PBE+U gives Sr2GdAs2P4 in P21/c a largest atomic spin magnetic moment of 6.980 μB.
MACE-MPA-0 (machine-learned potential) gives Zr2SnGeO8 in I-42m a formation energy of -2.61 eV atom⁻¹.
When SiO2 (P3121) is measured, the formation enthalpy is -209.9 kcal/mol (quartz, 298 K). PBEsol gives α-quartz SiO2 in P3121 (remark: doubtful) a formation energy of -2.86 eV atom⁻¹.
SevenNet-0 (machine-learned potential) predicts that Hf₂N₅NbZr₂ in R3m, No. 160 ((0001) in-plane biaxial strain of -4.5%) has an elastic strain energy of 46.96 meV/atom and a mean in-plane stress (negative in compression) of -14.72 GPa.
SevenNet-l3i5 (machine-learned potential) predicts that Heusler Co₂GaMn (ε_[110] = +1.5%, uniaxial) has an elastic strain energy of 1.063 meV/atom and a uniaxial stress (+ tensile, − compressive) of 2.045 GPa.
HSE06@PBE predicts that CsPt2Se3 in R-3m (+1% biaxial strain in the (0001) plane, other dimensions held) has a computed direct gap Eg,dir of 1.640 eV.
When GePd (Pnma) is measured, the volume is 15.75 Å³/atom (diffraction). SevenNet-0 (machine-learned potential) predicts that MnP-type GePd in Pnma, No. 62 has a cell volume per atom of 16.6 Å3/atom.
r2SCAN+D3(BJ)-ATM gives ReS₃SeW in P3m1, No. 156 a density of states N(E) averaged over approximately EF ± 0.4 eV of 0.378 states/eV per atom, a spin polarization around the Fermi energy of 29.89 % and a largest atomic spin magnetic moment of 0.497 μB.